* monoclinic sodium aluminum molybdate in P2, #3: PBE average volume per atom 11.2 A^3/atom [measured: NaAlMo2O8 (C2/c): volume 14.07 Å³/atom (diffraction)]